1. GeSb4Se7 in P-3m1, +1.5% uniaxial strain along [1-100], other dimensions held: HSE theoretical energy gap 0.40 eV
2. In3Al3P5Sb in P3m1, +3% biaxial strain in the (10-10) plane, other dimensions held: GFN1-xTB (tight binding) E_strained − E_unstrained 18.20 meV/atom, mean in-plane stress σ_∥ (positive = tensile) 4.167 GPa
3. orthorhombic AuIn₂ in No. 62: PET-MAD-S 1.6 (machine-learned potential) average volume per atom 22.5 Å³/atom; vs measured: AuIn2 (Fm-3m): volume = 22.91 Å³/atom (diffraction)
4. rhombohedral CsTcF₆ in No. 166: LDA average volume per atom 15.5 Å³/atom